[r2SCAN-L] CuSnSb (P3m1): N(E) within ~0.2 eV of E_F = 0.394 states/eV per atom, mean carrier speed at the Fermi energy = 8.711 10⁵ m/s
[DFT (r2SCAN)] CaRuPb2O6 (R-3), R-3 order with 57% unlike pairs: net spin moment = 0.2 μ_B/atom
[GAM] monoclinic La₂W₂C₃ (C2/m): N(E) within ~0.2 eV of E_F = 0.482 states/eV per atom
[DFT (r2SCAN)] D03 Mn3Ga (Fm-3m), at 4 GPa: V/N = 13 A^3/atom
[DFT (PBEsol)] CrNi2 (Pnma): V/N = 11 A^3/atom
[DFT-LDA] SiO2 (I41/amd): calculated minimum direct band gap = 6.990 eV [observed: SiO2 (P42/mnm): optical gap = 8.75 eV (single crystal, 290 K, optical absorption threshold)]
[DFT (r2SCAN)] orthorhombic Ca₂AlGaN₂ (Pmma): V/N = 16 A^3/atom
[MACE-MPA-0 (machine-learned potential)] orthorhombic TiAu₄ (Pnma), biaxial ε_∥ = +1.5%, (001) plane: V/N = 18 A^3/atom
[DFT (PBEsol)] hexagonal TiRuSi (P6̄2m): enthalpy of formation = -0.9 eV atom⁻¹
[SevenNet-l3i5 (machine-learned potential)] AlB2-type ZrB₂ (P6/mmm): V/N = 10 A^3/atom [observed: volume = 10.18 Å³/atom (diffraction)]
[DFT (r2SCAN)] Na2HgSnSe4 (I-42m) (remark: doubtful): hole effective mass (harmonic mean over directions) = 0.750 m₀
[mTASK] orthorhombic ThSeF₂ (Pmmn), in the ThSF₂ lattice (remark: doubtful): electron band mass = 2.35 m₀